Computed values

When r-BS in R-3m is calculated with Boltzmann equation in r²SCAN+rVV10, the share of the lattice thermal conductivity that is tunnelling between modes at 300 K by the Boltzmann equation in r2SCAN is 0.06 %, the mean width of the phonons, as a share of their frequency, in r2SCAN with dispersion forces at 300 K is 0.2 % and the mean lattice thermal conductivity at 300 K by the Boltzmann equation in r2SCAN is 156.33 W/(m K).
We ran r2SCAN meta-GGA on InNb2Ti2 in No. 129 and found that its formation energy is -0.14 eV/atom.
When Ni4SiB in No. 11 is calculated with r2SCAN meta-GGA, the density is 7.71 g/cm³, the energy above competing phases is 60 meV/atom, the cohesive energy is 5.27 eV/atom and the states at Fermi level is 0.32 per eV per atom.
We ran HSE06 hybrid DFT on NaGa3SnP4 in P3m1 (temperature: 300) and found that its lattice thermal conductivity in its best direction at 300 K by the Boltzmann equation in HSE06 is 11.24 W/(m K), its mean lattice thermal conductivity with one isotope of each element at 300 K by the Boltzmann equation in HSE06 is 8.31 W/(m K), its share of the heat-carrying phonons' scattering that is by four-phonon collisions at 300 K by the Boltzmann equation in HSE06 is 17.4 %, its free path beyond which half of the heat is carried at 300 K by the Boltzmann equation in HSE06 is 42.7 nm, its lattice thermal conductivity along a at 300 K by the Boltzmann equation in HSE06 is 11.24 W/(m K) and its lattice thermal conductivity along b at 300 K by the Boltzmann equation in HSE06 is 11.24 W/(m K).
We ran r²SCAN+rVV10 on a CdRb2SiTe4(010) slab in No. 5 and found that its surface energy is 0.18 J/m2.
We ran r2SCAN meta-GGA on a NbAlBa2O6(110) slab in No. 225 (remark: may be polar) and found that its surface energy is 3.28 J/m2.
We ran r2SCAN meta-GGA on Al2YN3 in No. 36 and found that its bulk modulus is 176 GPa.
We ran r2SCAN meta-GGA on a Pt8Y8O27(101) slab in No. 115 and found that its surface energy is 1.12 J/m2.
We ran r2SCAN meta-GGA on a VAuCu2Se4(10-10) slab in No. 164 and found that its surface energy is 0.30 J/m2.
When Sn3TeS5 in No. 157 is calculated with r²SCAN+rVV10, the bulk modulus is 32 GPa.
We ran r2SCAN meta-GGA on YBO3 in No. 167 and found that its volume is 11.9 Å³/atom. In experiments on YBO3 (Cmcm), the volume is 10.89 Å³/atom (diffraction).
We ran HSE06 hybrid DFT on In3AuTe5 in No. 146 and found that its theoretical least direct gap is 1.36 eV and its theoretical band gap with spin-orbit coupling is 1.16 eV.
We ran Boltzmann equation in r²SCAN on Ga2ZnGeN4 in No. 82 (temperature: 300, grain: 20) and found that its mean lattice thermal conductivity at 300 K by the Boltzmann equation in r2SCAN is 86.76 W/(m K), its lattice thermal conductivity in its worst direction at 300 K by the Boltzmann equation in r2SCAN is 85.11 W/(m K), its ratio of the best direction's lattice thermal conductivity to the worst's at 300 K by the Boltzmann equation in r2SCAN is 1.03, its mean width of the phonons, as a share of their frequency, at 300 K by the Boltzmann equation in r2SCAN is 0.32 %, its share of the lattice thermal conductivity that is tunnelling between modes at 300 K by the Boltzmann equation in r2SCAN is 0.15 % and its mean lattice thermal conductivity in r2SCAN at 300 K in grains of 20 nm is 10.8 W/(m K).
When V3HfO8 in No. 7 (temperature: 300, mass of: Hf, mass: 50.9) is calculated with Boltzmann equation in r²SCAN+U, with Hf's mass set to 50.9 (remark: without scattering by spins), the lattice thermal conductivity along b at 300 K by the Boltzmann equation in r2SCAN+U, with one element's mass changed is 3.05 W/(m K) and the lattice thermal conductivity along c at 300 K by the Boltzmann equation in r2SCAN+U, with one element's mass changed is 3.39 W/(m K).
When Li2RbI2Br in No. 115 is calculated with r²SCAN+rVV10, at 0 K, by one route, the spontaneous polarisation is 0 μC/cm².
When Sn2BaSb2 in No. 166 is calculated with r2SCAN meta-GGA, the volume is 34.9 Å³/atom.